Computed values

We ran DFT-PBEsol on vacancy-ordered double perovskite cesium hexachlorostannate(IV) (with the lattice vectors of Tl2SnCl6) and found that its calculated direct band gap is 2.331 eV. Measurements on unstrained Cs2SnCl6 (vacancy-ordered double perovskite, Fm-3m) find a band gap of 3.9 eV. When lithium bismuthate [#167] is calculated with PBE0@PBE, the calculated direct band gap is 2.526 eV. In experiments on LiBiO3 (Pccn), the optical gap is 1.8 eV (diffuse reflectance). We ran revPBE+D3(BJ) on InGaAlAs3 [P3m1] (+5.4% shear strain between [0001] and [11-20]) and found that its calculated direct band gap is 0.209 eV. When ordered ZnS0.25Se0.5Te0.25 [#82] (uniaxially strained by +2.25% along [100]) is calculated with HSE06@PBE, the calculated direct band gap is 2.004 eV. When silver lead tin selenide (Ag2PbSnSe4) [#82] is calculated with HSE06@PBE, the calculated direct band gap is 1.687 eV. We ran HSE06@PBE on ordered Ge0.5Si0.5O2 [#5] ((001)-plane biaxial strain: -0.75%) and found that its calculated direct band gap is 6.144 eV. When PbSnSTe [R3m] (+1.2% biaxial strain in the (11-20) plane) is calculated with DFT (r2SCAN), the calculated direct band gap is 0.591 eV. We ran GW (G₀W₀@PBE) on indium(II) sulfide [#58] and found that its calculated direct band gap is 2.533 eV. In experiments on InS (Pnnm), the smallest direct gap is 2.58 eV (orthorhombic, single crystal, 10 K, optical absorption). When ordered W0.5Mo0.5SSe [#156] (+3.6% shear deformation between [11-20] and [0001]) is calculated with DFT (LDA), the calculated direct band gap is 1.042 eV. Experimentally, W0.5Mo0.5SSe (alloy, P63/mmc) has an optical gap of 1.74 eV (nanostructure, UV-Vis absorbance). We ran hybrid DFT (HSE06) on cubic perovskite cesium calcium tribromide (at 3 gigapascals) and found that its calculated direct band gap is 6.042 eV. When lithium vanadium bismuth oxide (Li2VBiO6) [#146] ((0001)-plane biaxial strain: +2%) is calculated with GW (G₀W₀@PBE), the calculated direct band gap is 2.294 eV. When Li2GaAlO4 [C2/m] (+3% biaxial strain in the (001) plane) is calculated with DFT (r2SCAN), the calculated direct band gap is 5.584 eV. When SrHF [F-43m] (-0.75% biaxial strain in the (001) plane) is calculated with HSE06@PBE, the calculated direct band gap is 5.941 eV. When ordered In0.5Ga0.5N [#160] is calculated with PW91, the calculated direct band gap is 0.330 eV. When In0.5Ga0.5N (alloy, wurtzite, P63mc) is measured, the band gap is 1.75 eV (film, 295 K, optical absorption). We ran WC on ordered CaMg0.5Cd0.5NI [#35] and found that its calculated direct band gap is 0.650 eV. When AlBN2 [Pmc21] is calculated with DFT-PBE, the calculated direct band gap is 4.624 eV. When lead hafnium titanium oxide (Pb3HfTi2O9) [#99] is calculated with hybrid DFT (HSE06), the calculated direct band gap is 3.902 eV. We ran GW (G₀W₀@PBE) on InAl5P6 [P3m1] and found that its calculated direct band gap is 2.849 eV. We ran HSE06+D3(BJ) on potassium copper lanthanum chloride (K2CuLaCl6) [#225] (at 8 gigapascals) and found that its calculated direct band gap is 4.188 eV. When titanium orthosilicate [#22] is calculated with hybrid DFT (HSE06), the calculated direct band gap is 5.340 eV. We ran HSE06@PBE on tungsten triselenide [#130] and found that its calculated direct band gap is 0.873 eV. We ran DFT (LDA) on In2GaP3 [P3m1] (+1.5% uniaxial strain along [0001]) and found that its calculated direct band gap is 0.463 eV. We ran DFT-PBEsol on indium scandium oxide (InSc3O6) [#146] and found that its calculated direct band gap is 3.990 eV. We ran PBE+D3(BJ) on ordered In0.5Ga0.5S0.5Se0.5 [#164] ((0001)-plane biaxial strain: +1.2%) and found that its calculated direct band gap is 0.422 eV.